Simulation summary

Formula, Symmetry, Case, expt., Functional, Remark, Volume [Å³/atom]
AuIn2, P63/mmc, -, AuIn2 (Fm-3m): volume 22.91 Å³/atom (diffraction), r2SCAN+SOC, -, 23.2
Ga2RuIr, "Fm-3m, #225", -, -, PBEsol, -, 13.5
ordered Fe3Si0.5Ge0.5, "Pm-3, #200", superlattice with 1/1 periodicity, -, HSE06, doubtful, 12.5
Ga2Al2N3P, "R3m, #160", -, -, PBEsol, -, 12.8
CsAg2BrCl2, "Cmcm, #63", -, -, PBEsol, -, 30.5
CsCu2Cl2I, "P2_1/m, #11", -, -, SevenNet-l3i5 (machine-learned potential), doubtful: it relaxed to a cell whose proportions differ from the given one's by over 8%, 31.2
ordered CdS0.25Se0.25Te0.5, "I-4, #82", -, -, PET-MAD-S 1.6+D3(BJ) (machine-learned potential), -, 30.4
CoPdPt6Si4, "Pm, #6", -, -, PET-OMat-S (machine-learned potential), -, 14.6
CsCl-type VRu, -, -, volume 13.37 Å³/atom (diffraction), PBEsol, -, 13.1
RuSiTe4, Pca21, 2 + 2 superlattice, -, r2SCAN, -, 24.9
cubic perovskite BaNbO3, -, -, volume 13.18 Å³/atom (diffraction), optB88-vdW, -, 14.0
Ge2HfZrO6, Pc, 2 + 2 superlattice, -, SevenNet-l3i5 (machine-learned potential), -, 14.8
CoPtCu, "C2/m, #12", -, -, MACE-MPA-0 (machine-learned potential), -, 13.1
Ta2Pd, "I4/mcm, #140", -, -, PBEsol, -, 17.0
Ba2SnPbO6, "P4/mmm, #123", superlattice with 1/1 periodicity, -, r2SCAN, -, 14.9
ordered CuAsSe0.5S0.5, "P2_1/c, #14", superlattice with 2/2 periodicity, -, MACE-MPA-0 (machine-learned potential), -, 21.1
ordered Hf1.5Zr1.5Ru2Ir, "P4/mmm, #123", superlattice with 1/1 periodicity, -, SevenNet-0 (machine-learned potential), -, 17.6
Zr2TaSb, P4/mmm, -, -, PBEsol, -, 20.4
perovskite potassium metatantalate, -, -, "volume 12.69 Å³/atom (298 K, diffraction)", HSE06, -, 12.7
NbMo3, P4/mmm, -, -, PBEsol, -, 15.8
V2IrRh, "Cmmm, #65", superlattice with 2/2 periodicity, -, PBEsol, -, 13.3
Nd2InTl, "P4/mmm, #123", -, -, PBEsol+U, -, 31.0
A15 Mo3Ir, -, -, -, r2SCAN+SOC, -, 15.3
PtAuAg2, "R-3m, #166", superlattice with 4/4 periodicity, -, EAM (force field), -, 16.0